DFT results

At the optB88-vdW level, TiMnF6 (Fm-3m, No. 225) (-1.5% biaxial strain in the (111) plane) shows a maximum site-projected spin moment of 4.535 μ_B.
At the DFT (r2SCAN) level, CoZr3Hf3Sb2 (P-62m, No. 189) shows an elastic modulus C33 of 196.1 GPa, an elastic modulus C44 of 93.49 GPa, a ν (Hill average) of 0.248, a longitudinal sound velocity v_l (polycrystalline) of 4.834 km/s, a v_t (polycrystal) of 2.796 km/s and a Debye temperature Θ_D from the average sound velocity of 335.8 K.
At the DFT (LDA) level, NbCuSe3 (R-3, No. 148) shows a D(E) averaged from about 0.2 eV below to about 0.2 eV above E_F of 0.420 states/eV per atom.
According to DFT (r2SCAN), IrCo2TiSi5 (P3m1, No. 156) (-1% biaxial strain in the (0001) plane) has a calculated band gap of 0.00 eV.
At the PET-OMat-S (machine-learned potential) level, Fe2CrSi3 (Cmmm, No. 65) shows an atomic volume of 13.3 Å³/atom.
At the hybrid DFT (HSE06) level, GaNi4Mn4Nb4Si3 (P-43m, No. 215) shows a D(E) averaged from about 0.4 eV below to about 0.4 eV above E_F of 0.639 states/eV per atom, a spin polarization P close to the Fermi level of -66.32 % and a maximum site-projected spin moment of 3.455 μ_B.
According to DFT (r2SCAN), AgCsS3 (C2/c, No. 15) (-1% biaxial strain in the (001) plane) has an atomic volume of 28.3 Å³/atom.
According to AM05, PdTi (P4/nmm, No. 129) (on the lattice of TiAu) has a D(E) averaged from about 0.2 eV below to about 0.2 eV above E_F of 1.133 states/eV per atom and a mean Fermi speed of 2.520 10⁵ m/s.
In the lab, unstrained Ga5Mn2 (P4/mbm) shows an ordered moment of 1.777 μB (for Mn, neutron diffraction). According to DFT-PBEsol, Ga5Mn2 (P4/mbm, No. 127) (+2.4% biaxial strain in the (110) plane) has a D(E) averaged from about 0.4 eV below to about 0.4 eV above E_F of 0.471 states/eV per atom, a spin polarization P close to the Fermi level of -16.88 %, a maximum site-projected spin moment of 2.309 μ_B and a mean biaxial stress (tension positive) of 5.627 GPa.
At the DFT (r2SCAN) level, ZnMnF4 (C2/c, No. 15) shows a v_t (polycrystal) of 2.278 km/s and a Debye temperature Θ_D from the average sound velocity of 337.0 K.
According to DFT-PBEsol, NiCo5Fe2 (I4/mmm, No. 139) (remark: without LO-TO splitting) has a highest Γ-point phonon frequency of 307 cm^-1.
At the SevenNet-0 (machine-learned potential) level, Ag2Ni4MoTi (P-4m2, No. 115) shows an isotropic shear modulus μ (Hill approximation) of 42.99 GPa, a modulus of elasticity (Hill average) of 118.7 GPa, an elastic modulus C11 of 200.5 GPa, an elastic modulus C12 of 158.4 GPa, an elastic modulus C13 of 139.1 GPa and an elastic modulus C33 of 209.7 GPa.